crystal; symmetry; system; functional; remark; result; expt.
SrMgCu10; Pmmm; V_Cu^× center (site 3 of 5), 24 atoms/cell; r2SCAN+SOC; -; density of electronic states g(E) within roughly 0.4 eV on either side of the Fermi level 0.325 states/eV per atom; -
Cs2BeO2; C2/m; H_i^× center, 30 atoms/cell; LDA; doubtful; "total spin magnetic moment of the cell 0.000 μB; largest local spin magnetic moment μ_spin 0.000 μB"; -
KIrS2; R3m; -; PBEsol; -; mean atomic volume 20 Å³ per atom; -
Cd2HgS3; P3m1; (11-20)-oriented surface, 6.2 Å slab; SCAN; -; ionization energy 6.0 eV; -
PtNi6Zn2; C2/m; (100)-oriented surface, 11.3 Å slab; vdW-DF; -; net magnetic moment μ 0.3 μ_B/atom; -
TiPdGe; P-6m2; (11-20) surface, 6.4 Å film; LDA; doubtful: it includes the strain energy of another functional's geometry; surface formation energy 2.0 J m-2; -
NbV5C4; P4/m; -; r2SCAN; -; "density of electronic states g(E) within roughly 0.4 eV on either side of the Fermi level 0.511 states/eV per atom; Young's modulus (Voigt–Reuss–Hill average) 389.9 GPa; ΔH_mix relative to Nb3C2 (P4/mbm) and V3C2 (P4/mbm) 100.6 meV atom⁻¹"; -
SrSc2S3O; Cmc21; -; MACE-MPA-0 (machine-learned potential); -; bulk elastic modulus 64 GPa; -
Sc4NiCu3; P4/mmm; -; PBEsol; -; E_form -0.3 eV/atom; -
RbK2IrH6; Fm-3m; Sr substituting for Rb, 1 in 4; LDA; doubtful; "total spin magnetic moment of the cell 0.407 μB; largest local spin magnetic moment μ_spin 0.133 μB"; -
TiFe2In; P4/mmm; (110)-oriented surface, 6.4 Å slab; r2SCAN+SOC; doubtful; net magnetic moment μ 0.9 μ_B/atom; -
ZnGaAsS; R3m; (11-20)-oriented surface, 17.6 Å slab; r2SCAN; -; ionization energy 5.5 eV; -
Li2Tl; Cmcm; Pb substituting for Tl, 1 in 12; AM05; doubtful: it includes the strain energy of another functional's geometry; energy of substitution -0.2 eV; -
Ta2NiGe; P21/m; (001)-oriented surface, 13.1 Å slab; r2SCAN+rVV10; -; work function φ 4.0 eV; -
nickel nitride; P6322; Pt_Ni center, 1-in-18 replacement; PBEsol; -; energy of substitution 1.0 eV; -
Mg6InSn; P4/mmm; Pb_In center, 1-in-8 replacement; TM; doubtful; density of electronic states g(E) within roughly 0.4 eV on either side of the Fermi level 0.441 states/eV per atom; -
Ga4Al8P11Se; Cm; -; HSE06; -; "calculated maximum bandgap in the neighbourhood of the Fermi energy 1.934 eV; calculated ε(lowest unoccupied) − ε(highest occupied) 0.000 eV"; -
C15 ZrCo2; Fd-3m; Ta_Zr center, 1-in-8 replacement; r2SCAN; -; "unit cell dimension a 6.818 Å; ⟨d⟩ from the doped site to its 16 NNs 2.826 Å; change in average atomic volume -0.936 %"; -
GeO2; Pna21; -; SevenNet-l3i5+D3(BJ) (machine-learned potential); -; mean atomic volume 15 Å³ per atom; GeO2 (P42/mnm): volume = 9.26 Å³/atom (diffraction)
Ti3Rh4Au; R-3m; (10-10)-oriented surface, 6.3 Å slab; r2SCAN; -; "mean distance to the closest neighbouring atom 2.487 Å; slab thickness d between the centres of the outermost atoms 5.357 Å; smallest interatomic separation 2.293 Å"; -
V5Pd7; C2/m; (100) surface, 4.1 Å film; r2SCAN; doubtful: the cells may be in different spin or electronic states, so their differences needn't come from the stated change; surface formation energy 1.9 J m-2; -
Ca2MnBr6; -; V_Ca^× center in a sheet, 27-atom supercell, referenced to the pure elements; r2SCAN; -; defect formation energy 7.5 eV; -
Ca3Ag2Zn; Cmmm; (100)-oriented surface, 7.7 Å slab; PBEsol; -; "mean distance to the closest neighbouring atom 3.070 Å; slab thickness d between the centres of the outermost atoms 5.153 Å; smallest interatomic separation 2.990 Å"; -
K2ScBiTe4; P2/m; I substituting for Te (next to 2 Bi, 3 K and 1 Sc), 1 in 16; PBEsol; doubtful; energy of substitution 0.2 eV; -
Fr2CuF6; Fm-3m; Cl_F center, 1-in-24 replacement; r2SCAN; -; "spin polarization near the Fermi level 89.42 %; total spin magnetic moment of the cell 4 μB; largest local spin magnetic moment μ_spin 0.580 μB"; -
Ca2AgGa6Sn; P-4m2; Ag_Ca^× center, 30 atoms/cell; HSE06; -; density of electronic states g(E) within roughly 0.4 eV on either side of the Fermi level 0.200 states/eV per atom; -
cubic perovskite potassium copper fluoride; -; V_Cu^× center, 40 atoms/cell; PBEsol; -; density of electronic states g(E) within roughly 0.4 eV on either side of the Fermi level 0.309 states/eV per atom; -
WSTe; P63mc; ultrathin sheet, 1 layer thick; optB88-vdW; doubtful; ionization energy 4.3 eV; -
Ti2MoAu; Fm-3m; V_Au^× center, 32 atoms/cell; r2SCAN+SOC; -; density of electronic states g(E) within roughly 0.4 eV on either side of the Fermi level 0.736 states/eV per atom; -
6H-BaFeO3; P63/mmc; Na_Ba center (site 2 of 2), 1-in-6 replacement; HSE06; doubtful: the run may have ended in a false, metastable or unconverged electronic or spin state; "density of electronic states g(E) within roughly 0.4 eV on either side of the Fermi level 0.057 states/eV per atom; spin polarization near the Fermi level 97.58 %"; -
HfCu4Zn4; I4/mmm; (110) surface, 11.9 Å film; PBEsol; -; work function φ 4.5 eV; -
Ta4MoWCo10; Fmmm; -; r2SCAN; -; mean atomic volume 13 Å³ per atom; -